Q: What does DFT-r2SCAN give for ordered Ta0.5Nb0.5As0.5P0.5 [Cm] (under biaxial strain of -2.25% in the (010) plane)?
A: The N(E) within ~0.2 eV of EF is 0.138 states/eV per atom.

Task: estimate the DFT-PBEsol result for ScTaB2 [Pmn21] (+0.75% uniaxial strain along [010]).
Answer: calculated band-gap energy 0.0 eV

Task: estimate the MACE-MPA-0 (machine-learned potential) result for Zn3CTe [Pmmm] (remark: without LO-TO splitting).
Answer: top zone-centre optical mode 516 cm^-1

Q: What does DFT-HSE06 give for MoNbO5 [Amm2] (in the VMoO5 lattice)?
A: The largest on-site spin moment is 0.349 μ_B.

Task: estimate the PET-OMat-S+D3(BJ) (machine-learned potential) result for ordered Ge1.5Sn1.5N4 [Pm].
Answer: formation enthalpy 0.1 eV atom⁻¹

Task: estimate the DFT-PBEsol result for NbAs [I41md].
Answer: volume per atom 17 Å^3/atom
When NbAs (I41md) is measured, the volume is 17.39 Å³/atom (diffraction).

Q: What does PET-OMat-S+D3(BJ) (machine-learned potential) give for AlB3N4 [Imm2] (under an applied pressure of 3 GPa)?
A: The volume per atom is 10 Å^3/atom.

Task: estimate the LAK result for ZrHf2C3 [Cmmm] (remark: doubtful: it includes the strain energy of another functional's geometry).
Answer: total energy with respect to the I4/mmm-ordered phase 0.553 meV atom⁻¹

Q: What does WC give for NbHf3N4 [R-3m] (under biaxial strain of -1% in the (0001) plane) (remark: doubtful)?
A: The N(E) within ~0.2 eV of EF is 0.346 states/eV per atom.

Task: estimate the rigid-ion Morse (force field) result for ordered Ba0.5Sr0.5TiO3 [Pm] (-3% strain applied along the [100] axis).
Answer: volume per atom 12 Å^3/atom

Q: What does PET-MAD-S 1.6 (machine-learned potential) give for Sr2HfTiO6 [Pmm2] (+1.5% shear strain between [010] and [100])?
A: The strain energy per atom is 0.842 meV atom⁻¹ and the shear stress is 1.385 GPa.

Q: What does HSE06@PBE give for lutetium niobate [P-4m2] (under an applied pressure of 8 GPa)?
A: The calculated minimum direct energy gap is 4.456 eV.

Q: What does vdW-DF2 give for Ir4InAlB4 [C2/m] (remark: doubtful: it includes the strain energy of another functional's geometry)?
A: The formation enthalpy is -0.1 eV atom⁻¹.

Task: estimate the Stillinger-Weber (force field) result for wurtzite gallium nitride [P63mc] (+2% strain applied along the [0001] axis).
Answer: volume per atom 12 Å^3/atom
Experimentally, unstrained GaN (P63mc) has a volume of 11.52 Å³/atom (diffraction).

Task: estimate the DFT-PBE result for silica [Pna21] (-2.25% strain applied along the [001] axis).
Answer: volume per atom 15 Å^3/atom
Measurements on unstrained SiO2 (P3221) find a volume of 12.56 Å³/atom (diffraction).

Task: estimate the PET-OMat-S (machine-learned potential) result for TaNb2VO8 [Cmm2] (remark: without LO-TO splitting).
Answer: top zone-centre optical mode 711 cm^-1